Computed values

compound & symmetry & case & functional & atomic volume [Å³ per atom] & experiment \\
\hline
GaInAs2 & P-4m2 & - & PBEsol & 25.4 & - \\
CdZnTe2 & R3m & - & PBE & 32.7 & - \\
ordered Si$_{0.5}$Sn$_{0.5}$ & P$\bar{6}$m2 & - & GFN1-xTB (tight binding) & 27.3 & - \\
ordered Sc$_{0.5}$Ga$_{0.5}$N & R$\bar{3}$m & under biaxial strain of +0.5% in the (0001) plane & PBEsol & 10.3 & - \\
InP & - & uniaxially strained by -2.25% along [001] & revPBE & 26.9 & unstrained InP (F-43m): volume = 25.41 Å³/atom (diffraction) \\
RbLuS2 & R-3m & - & PBE & 26.6 & volume = 26.25 Å³/atom (293 K, diffraction) \\
ScAu2 & I4/mmm & - & PBEsol & 17.8 & - \\
AlB2-type VB$_{2}$ & P6/mmm & uniaxially strained by +1.5% along [11$\bar{2}$0] & AM05 & 7.7 & unstrained VB2 (P6/mmm): volume = 7.82 Å³/atom (diffraction) \\